First-principles data

| Compound | Symmetry | Case | lab value | Functional | Result |
|---|---|---|---|---|---|
| In6WO12 | R-3 | +3% biaxial strain in the (0001) plane | unstrained In6WO12 (R-3): a = 9.472, c = 8.939 Å (diffraction) | PBEsol | unit cell dimension a 9.797 Å; cell parameter along the c axis 8.721 Å; mass per unit volume 7.317 g/cm³; average nearest-neighbor distance ⟨dNN⟩ 2.052 Å; d_min(W–first shell) 1.936 Å; longest W bond length in the first coordination shell 1.936 Å |
| Li4Mg2SiSn | Cmm2 | - | - | PBEsol | unit cell dimension a 9.190 Å; b-axis lattice constant 9.191 Å; cell parameter along the c axis 6.556 Å; mass per unit volume 2.677 g/cm³; average nearest-neighbor distance ⟨dNN⟩ 2.709 Å; d_min(Si–first shell) 2.761 Å |
| GdN | No. 225 | - | a = 4.999 Å, density = 9.14 g/cm³ (cubic) | PBE | unit cell dimension a 4.984 Å; mass per unit volume 9.186 g/cm³; average nearest-neighbor distance ⟨dNN⟩ 2.492 Å; d_min(Gd–first shell) 2.492 Å; longest Gd bond length in the first coordination shell 2.492 Å |
| PtNiGeSi | No. 6 | -1.5% (001) biaxial strain | - | PBE | unit cell dimension a 5.397 Å; b-axis lattice constant 3.498 Å; cell parameter along the c axis 6.097 Å; mass per unit volume 10.23 g/cm³; average nearest-neighbor distance ⟨dNN⟩ 2.379 Å; d_min(Pt–first shell) 2.439 Å |
| InAlPAs | No. 25 | pressure: 0.5 GPa | - | PBE | unit cell dimension a 4.097 Å; b-axis lattice constant 4.127 Å; cell parameter along the c axis 5.831 Å; mass per unit volume 4.172 g/cm³; average nearest-neighbor distance ⟨dNN⟩ 2.470 Å; d_min(Al–first shell) 2.415 Å |
| Mn4Pt3Si | No. 5 | - | - | PBE | unit cell dimension a 11.59 Å; b-axis lattice constant 7.019 Å; cell parameter along the c axis 6.883 Å; ∠(a, c) of the conventional cell 122.3 ° |
| HfTiN2 | P-6m2 | - | - | PBEsol | unit cell dimension a 3.030 Å; cell parameter along the c axis 5.224 Å; mass per unit volume 10.17 g/cm³; average nearest-neighbor distance ⟨dNN⟩ 2.168 Å |
| Cu2Al2Se3Te | No. 5 | under uniaxial strain of -0.8% in the [100] direction | - | PBE | unit cell dimension a 12.61 Å; b-axis lattice constant 5.783 Å; cell parameter along the c axis 5.777 Å; mass per unit volume 4.799 g/cm³; average nearest-neighbor distance ⟨dNN⟩ 2.455 Å; d_min(Al–first shell) 2.432 Å |
| Li2AgCl3 | Immm | +1.6% biaxial strain in the (100) plane | - | PBEsol | unit cell dimension a 3.616 Å; b-axis lattice constant 5.321 Å; cell parameter along the c axis 11.37 Å; mass per unit volume 3.464 g/cm³; average nearest-neighbor distance ⟨dNN⟩ 2.553 Å; d_min(Li–first shell) 2.509 Å |
| WSnS2Te2 | No. 44 | +0.5% (100) biaxial strain | - | PBEsol | unit cell dimension a 7.007 Å; b-axis lattice constant 8.340 Å; cell parameter along the c axis 11.43 Å; mass per unit volume 6.185 g/cm³; average nearest-neighbor distance ⟨dNN⟩ 2.554 Å; d_min(Sn–first shell) 2.628 Å |
| rutile FeF2 | No. 136 | - | a = 4.679, c = 3.304 Å (rutile), density = 4.28 g/cm³ (rutile) | PBEsol | unit cell dimension a 4.654 Å; cell parameter along the c axis 3.309 Å; mass per unit volume 4.348 g/cm³; average nearest-neighbor distance ⟨dNN⟩ 1.985 Å |
| CoAl2 | No. 65 | pressure: 15 GPa | - | LDA | unit cell dimension a 3.997 Å; b-axis lattice constant 11.88 Å; cell parameter along the c axis 2.853 Å; mass per unit volume 5.534 g/cm³; average nearest-neighbor distance ⟨dNN⟩ 2.392 Å; d_min(Co–first shell) 2.374 Å |
| NiSO | R3m | - | - | PBE+D3(BJ) | unit cell dimension a 3.072 Å; mass per unit volume 4.518 g/cm³; average nearest-neighbor distance ⟨dNN⟩ 2.053 Å |
| BaIrAgIn2 | No. 107 | - | - | r²SCAN | unit cell dimension a 4.615 Å; cell parameter along the c axis 11.91 Å; mass per unit volume 8.731 g/cm³; average nearest-neighbor distance ⟨dNN⟩ 2.867 Å; d_min(Ba–first shell) 3.503 Å; longest Ba bond length in the first coordination shell 3.861 Å |
| ZrTiNb4N6 | No. 5 | +1.6% (001) biaxial strain | - | r²SCAN | unit cell dimension a 5.578 Å; b-axis lattice constant 9.355 Å; cell parameter along the c axis 5.312 Å; mass per unit volume 7.514 g/cm³; average nearest-neighbor distance ⟨dNN⟩ 2.169 Å; d_min(Nb–first shell) 2.146 Å |
| HfZrS2TeSe | No. 6 | -1.2% (001) biaxial strain | - | PBE+D3(BJ) | unit cell dimension a 6.331 Å; b-axis lattice constant 3.669 Å; cell parameter along the c axis 12.50 Å; mass per unit volume 6.184 g/cm³; average nearest-neighbor distance ⟨dNN⟩ 2.606 Å; d_min(S–first shell) 2.503 Å |